Q: What does PET-OMAD-S+D3(BJ) (machine-learned potential) give for Hf$_{2}$TiSnS$_{8}$ [P2/m]?
A: The bulk elastic modulus is 47 GPa.

Task: estimate the WC result for the (10$\bar{1}$0) surface of ordered Sc$_{0.5}$In$_{0.5}$N [R$\bar{3}$m] (4.7 Å film) (remark: doubtful: it includes the strain energy of another functional's geometry).
Answer: surface energy σ 2.57 J m-2

Task: estimate the GGA-PBEsol result for the (1 0 0) surface of NaZnAs [P4/nmm] (4.1 Å film).
Answer: calculated VBM–CBM gap 0.49 eV

Task: estimate the MS2 result for the (1 0 0) surface of ScNbSi$_{2}$ [Pmn2$_{1}$] (3.7 Å film) (remark: doubtful: the gap is so narrow that the bands may be crossed or inverted).
Answer: calculated direct band gap 0.078 eV

Task: estimate the GGA-PBEsol result for the (1 0 0) surface of YNiSi$_{3}$ [Cmmm] (7.8 Å film).
Answer: surface energy σ 1.70 J m-2

In experiments on TiO2 (anatase, I41/amd), the electron affinity is 4.2 eV.
Task: estimate the HSE06 hybrid DFT result for the (1 1 0) surface of anatase (titanium dioxide) (6.7 Å film).
Answer: E$_{vac}$ − E$_{CBM}$ 3.83 eV

Q: What does GGA-PBEsol give for Ni$_{2}$AgSn [Fm$\bar{3}$m]?
A: The unit-cell parameter a is 6.087 Å, the ρ is 10.13 g/cm^3, the average nearest-neighbor distance ⟨d$_{NN}$⟩ is 2.636 Å and the smallest interatomic separation is 2.636 Å.

Q: What does GGA-PBE give for AgInSeS [I2$_{1}$2$_{1}$2$_{1}$]?
A: The mean interatomic distance between sulfur and its 4 nearest neighbouring atoms is 2.545 Å.

Task: estimate the PBE+U result for FeAl$_{2}$F$_{9}$ [P$\bar{3}$m1].
Answer: magnetization M 0.42 μ_B/atom

Q: What does GGA-PBE give for Ga-site Zn (site 2 of 2) in Ga$_{2}$AlAs$_{3}$ [Cm] (under -1.6% of biaxial strain in the (10-10) plane ({211} on the underlying cubic axes), 12.5% Zn)?
A: The unit-cell parameter a is 7.123 Å, the lattice constant b is 4.006 Å, the lattice parameter c is 9.808 Å, the average of the 4 shortest interatomic distances from the doping site is 2.451 Å and the change in average atomic volume is 0.002 %.

Task: estimate the r2SCAN meta-GGA result for a neutral missing O atom (site 4 of 4) in WRu$_{3}$O$_{8}$ [Pmmm] (24-atom cell) (remark: doubtful: the cells may differ in a second way, such as a distortion that only some of them made, so their differences needn't come from the stated change).
Answer: displacement d$_{max}$ of the most displaced host atom 0.308 Å

Q: What does DFT-LDA give for a neutral S antisite on the Mo site in MoVS$_{3}$Te [P3m1] (24-atom cell)?
A: The near-Fermi-level density of states (DOS, window half-width ≈ 0.4 eV) is 0.504 states/eV per atom, the total spin magnetic moment of the cell is 0.003 Bohr magnetons and the maximum spin magnetic moment on a single atom is 0.003 Bohr magnetons.

Q: What does r2SCAN+D3(BJ) give for a sheet of GeSSe [P21/m] (3 layers)?
A: The E$_{vac}$ − E$_{VBM}$ is 5.80 eV.

Q: What does PBEsol+SOC give for W-site Ta (site 1 of 2) in TiW$_{4}$Ru$_{5}$ [P4/mmm] (25% Ta)?
A: The near-Fermi-level density of states (DOS, window half-width ≈ 0.4 eV) is 0.915 states/eV per atom.

Q: What does GGA-PBE give for a neutral Si antisite on the Ru site in LaRu$_{2}$Si$_{2}$ [I4/mmm] (25-atom cell, from the pure elements)?
A: The formation energy is 1.86 eV.

In experiments on MoS1.5Se0.5 (alloy, P63/mmc), the optical gap is 1.79 eV (1 layer, photoluminescence).
Task: estimate the revTPSS result for ordered MoS$_{1.5}$Se$_{0.5}$ [P3m1].
Answer: calculated max. energy gap near E$_{F}$ 0.702 eV and calculated E$_{LUMO}$ − E$_{HOMO}$ 0.702 eV

Task: estimate the MACE-MPA-0 (machine-learned potential) result for N-site Si in wurtzite indium nitride [P6$_{3}$mc] (1 in 18).
Answer: energy of substitution 2.02 eV

Task: estimate the LAK result for the (11$\bar{2}$0) surface of CaMgTe$_{2}$ [P3m1] (7.1 Å film).
Answer: calculated VBM–CBM gap 2.89 eV

Task: estimate the GGA-PBE result for the (11$\bar{2}$0) surface of Ga$_{2}$Al$_{2}$As$_{3}$Sb [R3m] (8.3 Å film).
Answer: surface energy σ 0.52 J m-2

Experimentally, GeSe (Pnma) has a band gap of 1.26 eV (nanostructure, 4 layers, diffuse reflectance).
Task: estimate the GGA-PBEsol result for a sheet of α-GeSe [Pnma] (1 layer).
Answer: calculated VBM–CBM gap 1.08 eV

Q: What does AM05 give for ZrTiC2 [R-3m]?
A: The near-Fermi-level density of states (DOS, window half-width ≈ 0.4 eV) is 0.172 states/eV per atom.

Task: estimate the GGA-PBEsol result for SnPbSi$_{3}$Ge$_{5}$ [P1] (remark: doubtful: the gap is so narrow that the bands may be crossed or inverted).
Answer: calculated VBM–CBM gap 0.14 eV

Experimentally, Na2SeO4 (Fddd) has a = 6.099, b = 10.163, c = 12.59 Å (diffraction, on the paper's own axes).
Task: estimate the GGA-PBE result for sodium selenate [Fddd].
Answer: unit-cell parameter a 6.194 Å, lattice constant b 10.35 Å and lattice parameter c 12.77 Å

Q: What does GGA-PBEsol give for Al substituting for Hg (site 2 of 2) in Li3Mg3Hg2 [P-6m2] (1 in 6)?
A: The unit-cell parameter a is 6.027 Å, the lattice parameter c is 4.797 Å, the average of the 12 shortest interatomic distances from the doping site is 2.957 Å and the change in average atomic volume is -0.043 %.

Q: What does AM05 give for Cl substituting for S in a sheet of HfTiS2Se2 (1 in 12) (remark: doubtful: it includes the strain energy of another functional's geometry)?
A: The energy of substitution is -0.60 eV.

Task: estimate the PBE+D3(BJ) result for a two-dimensional structure of MoSSe [C2/m] (2 layers).
Answer: average nearest-neighbor distance ⟨d$_{NN}$⟩ 2.441 Å, thickness between the outermost atoms 9.737 Å and average spacing between neighboring layers 6.288 Å

Q: What does MACE-MPA-0 (machine-learned potential) give for a neutral missing Ga atom (site 6 of 6) in Ga$_{6}$N$_{5}$As [P3m1] (36-atom cell, from the pure elements)?
A: The formation energy is -0.72 eV.

Task: estimate the LDA (VWN) result for a sheet of HfTe2 [P-3m1] (1 layer).
Answer: near-Fermi-level density of states (DOS, window half-width ≈ 0.2 eV) 0.302 states/eV per atom

Q: What does revPBE give for rock-salt VC [Fm-3m]?
A: The near-Fermi-level density of states (DOS, window half-width ≈ 0.2 eV) is 0.548 states/eV per atom and the mean Fermi velocity ⟨v$_{F}$⟩ is 4.763 10⁵ m/s.

Q: What does MACE-MPA-0+D3(BJ) (machine-learned potential) give for Mg-site Ga in MgSn$_{2}$O$_{3}$ [P2$_{1}$/m] (1 in 4)?
A: The energy of substitution is 2.23 eV.

Q: What does GGA-PBE give for Cr substituting for V in rutile VO2 [P42/mnm] (1 in 8) (remark: doubtful)?
A: The energy of substitution is 1.19 eV.

When CaPb3 (Pm-3m) is measured, the volume is 29.25 Å³/atom (diffraction).
Task: estimate the r2SCAN meta-GGA result for CaPb$_{3}$ [Pm$\bar{3}$m].
Answer: volume per atom 29.8 Å^3/atom